When InP (P63mc) is measured, the band gap is 1.42 eV (nanostructure, 300 K, photoluminescence).
Q: What does GW (G0W0@PBEsol) give for the indium phosphide InP in P63mc (at 10 GPa)?
A: The calculated lowest direct bandgap is 2.095 eV.